Computed values

Compound; Symmetry; experiment; Functional; Remark; Result
K2OsO2Cl4; I4/mmm; volume 23.76 Å³/atom (diffraction); PBE; -; V/N 26 Å3/atom
YbLuGa4; Pmma; -; r2SCAN; -; net magnetization 0.0 Bohr magnetons per atom
orthorhombic CoNi8In5; Amm2; -; r2SCAN; the magnetic order is undecided; "max. atomic moment 1.95 μ_B; μ_0M_s 0.00 T; absolute value of the spin polarization at EF 0.0 %; energy of the lowest non-ferromagnetic order relative to the ferromagnetic state -4 meV per magnetic atom"
tetragonal CsMnBi; P4/nmm; -; r2SCAN+rVV10; -; V/N 35 Å3/atom
monoclinic NaF2(BF4); C2/m; -; r2SCAN; -; ΔHf -2.4 eV/atom
rhombohedral V2Si3O11; R3m; -; r2SCAN+U; -; ΔHf -2.7 eV/atom
monoclinic Lu4(CN2)3Cl6; C2; -; PBE; -; V/N 23 Å3/atom
orthorhombic MgFeAs; Pnma; -; r2SCAN; -; "max. atomic moment 2.78 μ_B; μ_0M_s 0.00 T; absolute value of the spin polarization at EF 0.0 %; energy of the lowest non-ferromagnetic order relative to the ferromagnetic state -37 meV per magnetic atom"
LiAlC; F-43m; -; r2SCAN; -; net magnetization 0.0 Bohr magnetons per atom
orthorhombic GdCoNi3B; Cmmm; -; r2SCAN; -; "crystallographic density Dx 9.10 g/cm³; energy relative to the most stable decomposition products 30 meV per atom; E_coh per atom 5.17 eV/atom; N(EF) 0.62 per eV per atom"
orthorhombic LiGe2N3; Cmc21; -; HSE06; -; V/N 11 Å3/atom
orthorhombic SrNiO2; Cmcm; -; r2SCAN; -; ΔHf -2.0 eV/atom
tetragonal LiCo2F5; I41/amd; -; r2SCAN+U; -; net magnetization 0.0 Bohr magnetons per atom
rhombohedral Ca2Mn3O8; R-3m; -; a Pourbaix diagram (r2SCAN+rVV10, with tabulated energies of ions and oxides); -; "maximum fraction of atoms other than O and H dissolved or released as gas at pH 14 between 0.6 and 1.5 V 100 %; volume of O-bearing solid corrosion products normalised to the parent volume where the parent is least stable in the 0.6 to 1.5 V window at pH 14 0.0; maximum Pourbaix decomposition energy at pH 14 from 0.6 to 1.5 V 0.16 eV/atom"
monoclinic LaHo3S6; P21/m; -; r2SCAN; -; "crystallographic density Dx 5.78 g/cm³; energy relative to the most stable decomposition products -12 meV per atom"
γ-Ca3(PO4)2; -; -; an optimally tuned hybrid (PBE-based); -; "min. direct gap minus Eg (optimally tuned hybrid DFT) 0.00 eV; tuned fraction of short-range exact exchange 34.1 %; mean-square spread of the Wannier orbital chosen for optimal tuning 2.07 Å²"
hexagonal CeIr3B2; P6/mmm; -; r2SCAN; -; "modulus of elasticity in shear 126 GPa; modulus of elasticity 325 GPa"
orthorhombic YF3; -; -; r2SCAN; -; calculated min. direct gap 8.67 eV
monoclinic TcO2; -; formation enthalpy -433 kJ/mol (monoclinic); r2SCAN; -; ΔHf -1.7 eV/atom
ZnCoO2; P3m1; -; r2SCAN+rVV10; -; net magnetization 0.0 Bohr magnetons per atom
triclinic As5N2S8Br5; P1; -; r2SCAN+rVV10; -; V/N 27 Å3/atom
orthorhombic BaP2O3N2; Pmn21; -; r2SCAN; -; ΔHf -2.0 eV/atom
monoclinic Ba2BC2N2(CN); P21/m; -; r2SCAN; -; net magnetization 0.0 Bohr magnetons per atom
monoclinic Pb3HgBr6; P21/m; -; r2SCAN; -; calculated band gap 2.5 eV